Simulation summary

Nb₂Ta [C2/m, No. 12], under uniaxial strain of +1.5% in the [100] direction by MACE-MPA-0 (machine-learned potential) => volume 18.3 Å³ per atom
AgAlSeS [Cc] by mBEEF => volume 23.1 Å³ per atom
BiCuGe [F4̄3m, No. 216] by optB88-vdW => volume 22.6 Å³ per atom
AgAlO2 [P63/mmc], +1% uniaxial strain along [0001] by PBEsol+D3(BJ) => volume 10.8 Å³ per atom; vs experiment: unstrained AgAlO2 (P63/mmc): volume 11.09 Å³/atom (diffraction)
Ag₂Sn [P1̄, No. 2] by SevenNet-l3i5 (machine-learned potential) => volume 20.5 Å³ per atom
TiO [P-6m2] by CHGNet 0.3.0 (machine-learned potential) => volume 9.7 Å³ per atom; vs experiment: TiO (Fm-3m): volume 9.89 Å³/atom (diffraction)
NbScSi [P4/nmm, No. 129] by PBEsol => volume 18.1 Å³ per atom
Ti2CuSn [P4/mmm] by LAK => volume 17.2 Å³ per atom
Cd₃STe₂ [P3̄m1, No. 164] by r2SCAN => volume 25.4 Å³ per atom
AgGe₃Sr [I4mm, No. 107] by r2SCAN => volume 22.0 Å³ per atom
LuNbS₄ [C2/c, No. 15] by SevenNet-l3i5 (machine-learned potential) => volume 21.2 Å³ per atom
AlGa₂Sb₃ [I4̄m2, No. 119] by r2SCAN => volume 29.1 Å³ per atom
Pt₆SnZr [Fm3̄m, No. 225] by PET-OMAD-S (machine-learned potential) => volume 16.0 Å³ per atom
InGaAsP [Cc] by HSE06 => volume 24.2 Å³ per atom
MgS₄SnTl₂ [I4̄2m, No. 121] by rev-vdW-DF2 => volume 25.1 Å³ per atom
C₃CdMg₂N₆ [C2/m, No. 12] by PBEsol => volume 11.5 Å³ per atom
MgHgSn2As3P [P1] by PET-OMAD-S+D3(BJ) (machine-learned potential) => volume 26.1 Å³ per atom
IrRhW₂ [Cmmm, No. 65] by BLYP => volume 15.7 Å³ per atom
Cd₂MgO₄Zn [Pm, No. 6] by MACE-MPA-0 (machine-learned potential) => volume 14.5 Å³ per atom
FOY [Pnma, No. 62] by PET-OMAD-S (machine-learned potential) => volume 13.4 Å³ per atom; vs experiment: FOY (R-3m): volume 13.10 Å³/atom (diffraction)
InPtPd2 [P4/mmm] by optB88-vdW => volume 16.6 Å³ per atom
Ca3AlO [Pm-3m] by PBEsol => volume 21.9 Å³ per atom
Ba2HoSbO6 [Fm-3m] by OFR2 (remark: not the ground state) => volume 14.9 Å³ per atom
AuInSe₄ [C2/m, No. 12] by MS-B86bl => volume 24.9 Å³ per atom
SrMg2P2O8 [P-3] by r2SCAN+D4 => volume 14.2 Å³ per atom
Ga₂Ni₃W [P4/mmm, No. 123] by HSE06 => volume 12.3 Å³ per atom
KRb3AuICl2 [Pm] by TM => volume 38.3 Å³ per atom
alpha-Ta2C [P-3m1], +1.6% biaxial strain in the (11-20) plane by r2SCAN+SOC => volume 14.1 Å³ per atom; vs experiment: unstrained Ta2C (P-3m1): volume 13.77 Å³/atom (293 K, diffraction)
MgN₂W [P6₃mc, No. 186] by PBEsol => volume 10.8 Å³ per atom
Cd₄SSe₂Te [R3m, No. 160] by MACE-MPA-0 (machine-learned potential) => volume 30.8 Å³ per atom
BaCuSn₃ [I4mm, No. 107], +1% equibiaxial strain in (100) by MACE-MPA-0 (machine-learned potential) => volume 27.7 Å³ per atom
BaBeCaSb₂ [Cmc2₁, No. 36], under an applied pressure of 1.5 GPa by HSE06 => volume 28.9 Å³ per atom